cubic zirconium nitride fluoride (ZrNF) (space group F-43m), +1% uniaxial strain along [001] by HSE06@PBE → calculated band gap 4.82 eV
tetragonal K2BiNbO6 (space group P4/mmm) by PBEsol → calculated band gap 0.00 eV
monoclinic Ir2Pd2Si3Ge (space group Pm) by WC → calculated band gap 0.00 eV
hexagonal SnSiO4 (space group P63) by r2SCANh → calculated band gap 4.45 eV
monoclinic NbVO5 (space group Cm), -3.6% biaxial strain in the (001) plane by HSE06+D3(BJ)-ATM → calculated band gap 3.46 eV
orthorhombic AlB3As4 (space group Imm2) by PBE+D4 (remark: doubtful: it relaxed to a cell whose proportions differ from the given one's by over 8%) → calculated band gap 0.45 eV
trigonal ScGe2SbTe5 (space group P3m1), +0.8% uniaxial strain along [1-100] by rev-vdW-DF2 → calculated band gap 0.38 eV
CdZn2HgSe2Te2 (space group Cmm2), +2.25% shear strain between [010] and [100] by LAK → calculated band gap 0.76 eV
delafossite AgTaN2 by PBE → calculated band gap 0.84 eV
GaAl2Sb3 (space group P3m1), at 3 GPa by GW (G0W0@PBE) → calculated band gap 1.27 eV
Cr2CN (space group P-6m2), -4.5% uniaxial strain along [0001], other dimensions held by PBE → calculated band gap 0.00 eV
orthorhombic Pb2SSe (space group Amm2) by B3LYP → calculated band gap 1.77 eV [lab value: PbS0.5Se0.5 (alloy, Fm-3m): band gap = 0.33 eV (300 K)]
rhombohedral CaRuN2 (space group R3m), on the lattice of PbRuN2 by r2SCAN+rVV10 → calculated band gap 0.00 eV
tetragonal Zn5S2Se2Te (space group I-4m2) by SCAN → calculated band gap 1.62 eV
orthorhombic AuBiCl4 (space group Cmmm), at 3 GPa by HSE06@PBE → calculated band gap 2.02 eV
monoclinic AuIn4 (space group C2/m), +2% biaxial strain in the (100) plane, other dimensions held by MS2 → calculated band gap 0.00 eV
elpasolite dipotassium sodium hexafluoroaluminate, +0.75% biaxial strain in the (111) plane by PBE+D3 → calculated band gap 6.82 eV
trigonal GaAlSb2 (space group P3m1), +2% biaxial strain in the (11-20) plane by r2SCAN+rVV10 → calculated band gap 0.31 eV
rammelsbergite (NiAs2) (space group Pnnm), +2.4% uniaxial strain along [010] by LDA → calculated band gap 0.00 eV [lab value: unstrained NiAs2 (β, rammelsbergite, marcasite type, Pnnm): band gap = 0.05 eV (ceramic, approximate thermal gap from 400-500 K data, sintered sample, resistivity versus temperature)]
orthorhombic STO (SrTiO3) (space group Amm2), +2% biaxial strain in the (010) plane by HSEsol → calculated band gap 3.51 eV [lab value: unstrained SrTiO3 (perovskite, Pm-3m): band gap = 3.26 eV]
hexagonal CaAgGe (space group P-62m), +1% biaxial strain in the (0001) plane by PBE → calculated band gap 0.00 eV
tetragonal TeMoO6 (space group P4/n), on the lattice of WMoO6 by r2SCAN → calculated band gap 1.12 eV
HoOs2Ge2 (space group I4/mmm) by PBEsol → calculated band gap 0.00 eV
rhombohedral Ta2NbW2C5 (space group R-3m), +1.5% biaxial strain in the (0001) plane by PBEsol → calculated band gap 0.00 eV
TaNbP2 (space group Pc), +3% biaxial strain in the (001) plane by PBEsol → calculated band gap 0.00 eV
tetragonal BaCaFe2O6 (space group P4/mmm), spins alternating (001) planes by RPBE → calculated band gap 0.00 eV
Cu2InGaO4 (space group P-6m2), +1.5% uniaxial strain along [0001] by PBE0 → calculated band gap 2.30 eV
orthorhombic ZrPdSi2 (space group Pmn21), +2% uniaxial strain along [001] by revTPSS → calculated band gap 0.00 eV
Al3GaS6 (space group R3), +2.25% uniaxial strain along [0001] by PBE → calculated band gap 1.75 eV
tetragonal InCuH2O2 (space group P-4m2) by PBE → calculated band gap 0.00 eV
monoclinic AlB5N3Sb3 (space group C2) by RPBE+D3 → calculated band gap 0.52 eV
In2GaAlN4 (space group I-4) by HSE06 → calculated band gap 2.08 eV